According to GGA-PBEsol, Ruddlesden–Popper O7Sr3Ti2 ((110) in-plane biaxial strain of -1.5%) has a cell volume per atom of 12.5 Å3/atom. Experiment gives unstrained O7Sr3Ti2 (I4/mmm) a volume of 12.92 Å³/atom (diffraction).

According to GGA-PBEsol, GeO4Ti [#14] has a cell volume per atom of 9.9 Å3/atom.

At the CHGNet 0.3.0 (machine-learned potential) level, Co3Ti [#139] shows a G_Hill of 34.51 GPa, a Hill Young's modulus E_H of 96.32 GPa, an elastic stiffness c11 of 170.5 GPa, an elastic stiffness c12 of 141.5 GPa, an elastic stiffness c13 of 146.5 GPa and an elastic stiffness c33 of 176.9 GPa.

According to r²SCAN, CrO8RbTe2 [#147] (remark: doubtful) has a hole effective mass (harmonic mean over directions) of 8.498 m_0.

At the r²SCAN level, Ag3CuAl2 [Amm2] (on the lattice of Ag3CuIn2) shows a D(E) averaged from about 0.2 eV below to about 0.2 eV above E_F of 0.266 states/eV per atom.

At the rev-vdW-DF2 level, OP2S2 [#12] (remark: doubtful) shows an electron effective mass of 0.40 m_0.

According to HSE, C2P2Ti3V [#164] has a D(E) averaged from about 0.4 eV below to about 0.4 eV above E_F of 0.325 states/eV per atom.

At the GGA-PBEsol level, PbSiY2 [#38] shows a lowest zone-center optical phonon frequency (negative if imaginary) of 90.35 cm^-1.

At the SCAN level, TiU2 [#191] shows a D(E) averaged from about 0.2 eV below to about 0.2 eV above E_F of 1.505 states/eV per atom and a Fermi velocity averaged over the Fermi surface of 2.265 10⁵ m/s.

At the GGA-PBEsol level, Li5NaO6 [#155] shows a cell volume per atom of 9.2 Å3/atom.

At the HSE level, magnesium metasilicate post-perovskite [#63] (at p = 1.5 GPa) shows a calculated band gap of 7.19 eV. Experiment gives MgSiO3 (enstatite, Pbca) at ambient pressure a band gap of 8.8 eV (300 K, normal-incidence specular reflectance).

At the LAK level, Ni7Ge2Si2 [P3m1] shows a D(E) averaged from about 0.4 eV below to about 0.4 eV above E_F of 0.506 states/eV per atom.

At the GGA-PBEsol level, nickel selenite [#62] (-4.5% biaxial strain parallel to (001), zero out-of-plane strain) (remark: not the ground state; doubtful) shows a hole effective mass (harmonic mean over directions) of 1.681 m_0.

At the rev-vdW-DF2 level, Ca2CN2H2 [#164] shows a Debye temperature Θ_D from the average sound velocity of 388.9 K.

According to SevenNet-0 (machine-learned potential), Co3Ni5 [#25] has a bulk modulus of 179 GPa.

At the GGA-PBEsol level, AlNi2Ti [#225] ((001) in-plane biaxial strain of +0.8%) shows a D(E) averaged from about 0.2 eV below to about 0.2 eV above E_F of 0.856 states/eV per atom, a Fermi velocity averaged over the Fermi surface of 2.969 10⁵ m/s, a ΔE vs. the undeformed cell of 1.018 meV/atom and an average in-plane stress (tensile positive) of 1.490 GPa.

According to GGA-PBEsol, NbP2Si2Ta [#6] (remark: doubtful: the cell's symmetry or starting geometry may have kept it from a lower structure) has a G_Hill of 60.22 GPa and a Hill Young's modulus E_H of 158.5 GPa.

According to PET-OMat-S (machine-learned potential), V3Ta2Al [P4/mmm] has a cell volume per atom of 15.5 Å3/atom.

At the PET-OMat-S (machine-learned potential) level, HKSn [#11] shows a bulk modulus of 13 GPa.

According to HSE, LaNiO3 [P4/mbm] has a D(E) averaged from about 0.2 eV below to about 0.2 eV above E_F of 0.093 states/eV per atom, a spin polarization ratio near the Fermi energy of 100 % and a maximum spin magnetic moment on a single atom of 1.202 Bohr magnetons.

According to GGA-PBEsol, Ni4Pd3 [#139] has a magnetic moment per atom of 0.50 μB per atom.

According to MACE-MPA-0 (machine-learned potential), tungsten digermanide [#139] ((110) in-plane biaxial strain of +2.4%) has a ΔE vs. the undeformed cell of 21.06 meV/atom and an average in-plane stress (tensile positive) of 8.385 GPa.

At the GGA-PBEsol level, KMg4PAs2 [P4/mmm] (remark: doubtful) shows a static dielectric constant ε_0 of 17.0.

According to r²SCAN, Y4GeBiSe2 [Imma] has a unit-cell parameter a of 8.409 Å, a length of lattice vector b of 8.442 Å, a unit-cell edge length c of 11.92 Å, a density ρ of 6.240 g cm⁻³, an average nearest-neighbor distance of 2.936 Å and a shortest Se–neighbor distance in the first coordination shell of 2.928 Å.